| crystal | symmetry | case | method | mean atomic volume [A^3/atom] | lab value |
|---|---|---|---|---|---|
| tetragonal ordered Mg0.2Zn0.8S0.2Te0.8 | I-4m2 | [110] axis strained uniaxially by +4.5% | HSE06 | 28.2 | - |
| HfZrSe2Te2 | P-3m1 | - | r2SCAN+D3(BJ) | 28.1 | - |
| triclinic C14H12N2O4 | P-1 | 6 GPa | rVV10 | 7.5 | C14H12N2O4 (P-1) at ambient pressure: volume = 9.71 Å³/atom (173 K, diffraction) |
| trigonal Sn4Rh | P3121 | -1% equibiaxial strain in (11-20) | MACE-MPA-0 (machine-learned potential) | 23.3 | - |
| K2CdSiTe4 | Fmm2 | +1.5% biaxial strain in the (010) plane | r2SCAN+rVV10 | 33.0 | - |
| triclinic C6H16CoN10O8 | P-1 | +1.2% equibiaxial strain in (001) | PET-OMat-S+D3(BJ) (machine-learned potential) | 8.8 | unstrained C6H16CoN10O8 (P-1): volume = 8.76 Å³/atom (193 K, diffraction) |
| triclinic C14H14Cl2N2OZn | P-1 | - | r2SCAN+D3(BJ) | 10.6 | volume = 11.29 Å³/atom (293 K, diffraction) |
| cubic RuNb7 | Im-3m | [001] axis strained uniaxially by +4.5% | r2SCAN | 17.6 | - |
| B2 InRh | - | +3% equibiaxial strain in (001) | WC | 16.7 | unstrained InRh (Pm-3m): volume = 16.32 Å³/atom (diffraction) |
| orthorhombic Al2Sr3Ge2 | Immm | - | PBEsol | 27.5 | - |
| AlInS2 | R3m | - | LDA | 19.0 | - |
| tetragonal NbHf3O8 | P-4m2 | -2.25% equibiaxial strain in (001) | r2SCAN | 10.5 | - |
| tetragonal SnCu2MgS4 | P-42m | - | PET-OMAD-S (machine-learned potential) | 20.2 | - |
| orthorhombic PtNi | Amm2 | - | r2SCAN | 13.3 | - |
| monoclinic Bi2Ba6K3SbO3 | C2/m | - | MACE-MPA-0 (machine-learned potential) | 32.1 | - |
| tetragonal Ni4Pt2PdFe | P-4m2 | 3 GPa | CHGNet 0.3.0 (machine-learned potential) | 12.6 | - |